monoclinic Mg2 Rb2 Sn1 Te4 in C2/m was studied in PET-OMat-S (machine-learned potential), where its energy of formation equals -0.85 eV/atom.
orthorhombic Cu2 Hg1 Se2 Sn1 Te2 in Fmm2 was studied in r2SCAN, where its volume equals 27.4 Å³/atom.
Within HSE06, monoclinic Ag1 Au2 Br1 Se3 Te1 in Cm (remark: doubtful: it relaxed to a cell whose proportions differ from the given one's by over 8%) is found to have a volume of 29.8 Å³/atom.
hexagonal Rh3 Sr1 Zn2 in P6/mmm was studied in PBEsol, where its density of states within about 0.2 eV of the Fermi level equals 1.093 states/eV per atom, its shear modulus (Hill average) equals 55.64 GPa, its Young's modulus (Hill average) equals 146.4 GPa, its elastic constant C11 equals 188.5 GPa, its elastic constant C12 equals 99.73 GPa and its elastic constant C13 equals 92.87 GPa.
Within PET-OMat-S (machine-learned potential), hexagonal Ni1 Ru5 in P-6m2 (+1.2% [1-100] uniaxial strain) is found to have a volume of 13.5 Å³/atom.
Within LDA, orthorhombic P1 Ru1 Sc2 in Amm2 is found to have a volume of 16.6 Å³/atom.
monoclinic Bi1 Ge1 In1 in Cm was studied in r2SCAN, where its volume equals 26.2 Å³/atom.
hexagonal As2 Si1 Ta3 Zr3 in P-62m was studied in MS-PBEl (remark: doubtful: it includes the strain energy of another functional's geometry), where its energy of formation equals -0.72 eV/atom.
rhombohedral Hf1 S2 in R-3m (at 1.5 GPa) was studied in GW (G0W0 from r²SCAN), where its computed smallest direct gap equals 3.186 eV.
Within PBEsol, orthorhombic Hf3 Ni2 Ta1 in Fmm2 is found to have a bulk modulus of 163 GPa.
cubic Nb1 Ni3 in Pm-3m was studied in PBEsol (remark: without LO-TO splitting), where its top optical phonon equals 246 cm-1.
L10 MnPd in P4/mmm (+1% biaxial strain in the (001) plane, other dimensions held) was studied in LAK, where its density of states within about 0.4 eV of the Fermi level equals 0.306 states/eV per atom and its largest spin moment on one atom equals 4.162 μB. In the lab, unstrained MnPd (CuAuI type, P4/mmm) shows an ordered moment of 4.4 μB (for Mn, 298 K, neutron diffraction).
Within rVV10, zinc-blende BeSe in F-43m is found to have a volume of 17.6 Å³/atom.
hexagonal N2 Nb1 Y1 in P63/mmc (under biaxial strain of +4.5% in the (0001) plane) was studied in PET-OMAD-S (machine-learned potential), where its volume equals 12.7 Å³/atom.
Na2ScInI6 in R3 was studied in PET-OMat-S (machine-learned potential), where its bulk modulus equals 13 GPa.
Within HSE06, L12 MnPt3 in Pm-3m is found to have a net moment of 1.28 μB/atom. Experimentally, it has a net moment of 1.01 μB/atom (give or take 0.08, on a bulk sample).
MoAs2 in C2/m (-1.6% biaxial strain in the (001) plane) was studied in PET-MAD-S 1.6 (machine-learned potential), where its lowest optical phonon at the zone centre (negative if imaginary) equals 140.7 cm⁻¹.
monoclinic Mo1 Se1 Te1 in Cm was studied in r²SCAN+rVV10, where its energy of formation equals -0.51 eV/atom.
tetragonal Ca1 In1 La2 S1 in P4/mmm was studied in PBEsol, where its energy of formation equals -0.95 eV/atom.
Within PBEsol, triclinic Ge3 N4 O2 Ti1 in P1 is found to have a static permittivity of 8.5.
tetragonal Hf1 Mg1 Pd1 in P4/nmm was studied in HSE06 (remark: without LO-TO splitting), where its top optical phonon equals 284 cm-1.
orthorhombic In2 Ni3 Pd3 Sn4 in Imm2 was studied in optB88-vdW, where its density of states within about 0.4 eV of the Fermi level equals 0.421 states/eV per atom.
Within HSE12s, hexagonal Cu4 Si2 Ti3 in P-62m (fixed Ti3Cu4Ge2 cell) is found to have a computed band gap of 0.00 eV.
HfWGe2Si2 in P4mm was studied in revTPSS, where its computed band gap equals 0.00 eV.
Within PBEsol, TiSiO4 in Cmmm (at 10 GPa) is found to have a computed smallest direct gap of 1.079 eV.
Within r2SCAN, BaSrSeSO8 in P3m1 (+1% biaxial strain in the (10-10) plane, other dimensions held) is found to have an energy relative to the unstrained cell of 1.103 meV/atom and a mean in-plane stress, positive in tension of 1.011 GPa.
monoclinic Bi1 Ge2 Sb1 Se5 in Cm (+0.5% [100] uniaxial strain) was studied in GW (G0W0 from HSE06), where its computed smallest direct gap equals 0.575 eV.
Within PET-OMAD-S (machine-learned potential), trigonal K1 P2 Rb1 Zn2 in P-3m1 is found to have a bulk modulus of 39 GPa.
cubic Ni3 Pd1 Zn8 in Pm-3m was studied in r2SCAN (remark: without LO-TO splitting), where its top optical phonon equals 237 cm-1.
cubic Ca1 Mg3 Si2 in Pn-3m was studied in PBEsol, where its shear modulus (Hill average) equals 32.27 GPa, its Young's modulus (Hill average) equals 79.50 GPa, its highest zone-centre vibration of the computed cell equals 325.6 cm⁻¹, its energy of mixing from Mg2Si and Ca2Si in the Fm-3m structure equals 54.59 meV/atom, its Poisson's ratio (Hill average) equals 0.232 and its longitudinal speed of sound in a polycrystal equals 6.811 km/s.
Within HSE06, hexagonal Al1 Ge1 Y1 in P-62m (remark: doubtful: it includes the strain energy of another functional's geometry) is found to have an energy of formation of -0.65 eV/atom.
Within PBEsol, rhombohedral Ba4 H1 I1 N2 in R-3m is found to have an elastic Debye temperature of 207.8 K.